Calculated properties

| Crystal | Symmetry | Case | Functional | Remark | Result | observed |
|---|---|---|---|---|---|---|
| LiMg₂Pt | Fm3̄m, cubic | - | PET-OMAD-S (machine-learned potential) | - | lowest optical phonon frequency at Γ (imaginary shown as negative) 157.7 cm-1 | - |
| wurtzite CdS | - | uniaxially strained by +2.4% along [0001] | DFT (PBEsol) | - | lattice constant a 4.094 Å; c-axis length 6.872 Å; ρ 4.811 g/cm^3; average distance from each atom to its closest neighbor 2.527 Å; minimum distance from S to its nearest neighbors 2.527 Å; longest center-to-vertex distance in the S coordination polyhedron 2.541 Å | unstrained CdS (greenockite, P63mc): density = 4.8261 g/cm³ (X-ray); unstrained CdS (hexagonal, P63mc): a = 4.14, c = 6.71 Å |
| KCuCl2 | P4/mmm | - | AM05 | - | ΔEf -0.92 eV atom⁻¹ | - |
| ordered Sn₀.₅Si₀.₅C₄ | Cm, monoclinic | - | r2SCAN meta-GGA | - | ΔEf 0.77 eV atom⁻¹ | - |
| PbSnCl4 | - | sheet, +1% uniaxial strain along a shortest lattice vector | SevenNet-0 (machine-learned potential) | - | ΔE vs. the undeformed cell 0.191 meV per atom; uniaxial stress as force per unit width (positive for tension) 0.115 N/m | - |
| Ti3Pt3GeSi2 | P-6 | - | DFT (PBE) | - | lattice constant a 6.500 Å; c-axis length 3.769 Å; ρ 10.33 g/cm^3; average distance from each atom to its closest neighbor 2.519 Å; minimum distance from Ge to its nearest neighbors 2.506 Å; longest center-to-vertex distance in the Ge coordination polyhedron 2.737 Å | - |
| Al₂CS | R3m, rhombohedral | uniaxially strained by -1% along [11̄00] | HSE06@PBE | - | calculated min. direct gap 2.734 eV | - |
| ordered Mg₀.₂₅Zn₀.₇₅Te | Amm2, orthorhombic | -0.75% biaxial strain parallel to (001) | PBE+D3(BJ) | - | cell volume per atom 29.4 Å3/atom | - |
| MoVS₄ | P6̄m2, hexagonal | P = 1 GPa | DFT-LDA | - | magnetization M 0.00 Bohr magnetons per atom | - |
| NbSe₂ | - | 2D form, biaxially strained in plane by +1% | r2SCAN meta-GGA | - | work function φ 5.75 eV | - |
| MoMn₅Ir₂ | Amm2, orthorhombic | +0.8% biaxial strain parallel to (010) | DFT (PBEsol) | - | cell volume per atom 12.1 Å3/atom | - |
| SbTaSe₄ | - | 2D form | DFT (PBE) | - | near-Fermi-level density of states (DOS, window half-width ≈ 0.2 eV) 0.177 states/eV per atom | - |
| Cs₂SiCl₂F₄ | I4/mmm, tetragonal | -1% biaxial strain parallel to (110) | r2SCAN meta-GGA | - | lattice constant a 6.936 Å; c-axis length 8.302 Å; ρ 3.666 g/cm^3; average distance from each atom to its closest neighbor 2.170 Å; minimum distance from Si to its nearest neighbors 1.683 Å; longest center-to-vertex distance in the Si coordination polyhedron 1.687 Å | - |
| NiCuIn | P3m1 | - | MACE-MPA-0 (machine-learned potential) | - | elastic tensor component C11 203.5 GPa; elastic tensor component C12 98.60 GPa; elastic tensor component C13 73.29 GPa; elastic tensor component C33 158.1 GPa; elastic tensor component C44 28.96 GPa | - |
| WSe₂ | - | 2D form | DFT (PBE) | - | lowest optical phonon frequency at Γ (imaginary shown as negative) 162.0 cm-1 | - |
| ordered SrZr₀.₅Ti₀.₅O₃ | Amm2, orthorhombic | - | r2SCAN meta-GGA | - | calculated min. direct gap 3.621 eV | - |
| AgNiSn₂ | P3̄m1, trigonal | - | DFT (PBE) | - | ΔEf -0.11 eV atom⁻¹ | - |
| ordered Mg₀.₂₅Cd₀.₇₅S₀.₅Se₀.₅ | P3m1, trigonal | - | DFT (PBEsol) | - | bulk modulus B 55 GPa | - |
| PdPtPI | P3m1, trigonal | - | SevenNet-0 (machine-learned potential) | - | lowest optical phonon frequency at Γ (imaginary shown as negative) -32.53 cm-1 | - |
| ordered CuIn₀.₅Al₀.₅Te₂ | I4̄, tetragonal | uniaxial strain ∥ [110]: +2.4%, transverse dimensions constant | DFT-LDA | doubtful: the gap is so narrow that the bands may be inverted | conduction-band effective mass 0.04 mₑ | - |
| MnFePd₃Pt₃ | P2/m, monoclinic | - | DFT (PBEsol) | - | near-Fermi-level density of states (DOS, window half-width ≈ 0.2 eV) 0.786 states/eV per atom; spin polarization near EF -2.34 %; largest atomic spin magnetic moment 3.733 μ_B | - |
| L10 FePt | P4/mmm, tetragonal | - | MACE-MPA-0 (machine-learned potential) | without LO-TO splitting | top zone-centre optical mode 198 cm-1 | - |
| CrMoO₆ | - | 2D form, biaxially strained in plane by +0.5% | PET-OMAD-S (machine-learned potential) | - | ΔE vs. the undeformed cell 0.219 meV per atom; average in-plane stress (tensile positive) 0.403 N/m | - |
| Cd₂BeSSe₂ | I4̄m2, tetragonal | - | DFT (PBE) | - | Debye temperature from elastic wave velocities 249.5 K | - |
| LuRu₂Si₂ | I4/mmm, tetragonal | - | SevenNet-0 (machine-learned potential) | - | cell volume per atom 16.4 Å3/atom | volume = 16.11 Å³/atom (diffraction) |
| Hf₂ZrO₆ | P3̄m1, trigonal | - | DFT (PBEsol) | - | directional harmonic mean hole mass ⟨1/mh*⟩⁻¹ 0.705 mₑ | - |
| Al₃P₂As | Imm2, orthorhombic | ε_biax = +2.4% in the (001) plane, all other strains zero | GW (G0W0@PBE) | - | calculated min. direct gap 2.384 eV | - |
| SnGeSi10 | Cm | - | r2SCAN meta-GGA | - | conduction-band effective mass 0.26 mₑ | - |
| HfGeSi₂O₈ | I4̄m2, tetragonal | - | DFT (PBE) | - | directional harmonic mean hole mass ⟨1/mh*⟩⁻¹ 1.997 mₑ | - |
| stishovite (SiO2) | P42/mnm | - | DFT (PBEsol) | - | static relative permittivity 10.9 | SiO2 (amorphous, vitreous silica): static permittivity = 3.8 (293 K) |
| GaScO₃ | C2/m, monoclinic | - | DFT (PBEsol) | - | cell volume per atom 11.8 Å3/atom | - |
| Fe3Mn4Pt | I4/mmm | - | DFT-LDA | - | ρ 11.50 g/cm^3; average distance from each atom to its closest neighbor 2.407 Å; lattice constant a 3.486 Å; c-axis length 13.85 Å; average Mn-site bond length (13 nearest neighbors) 2.522 Å | - |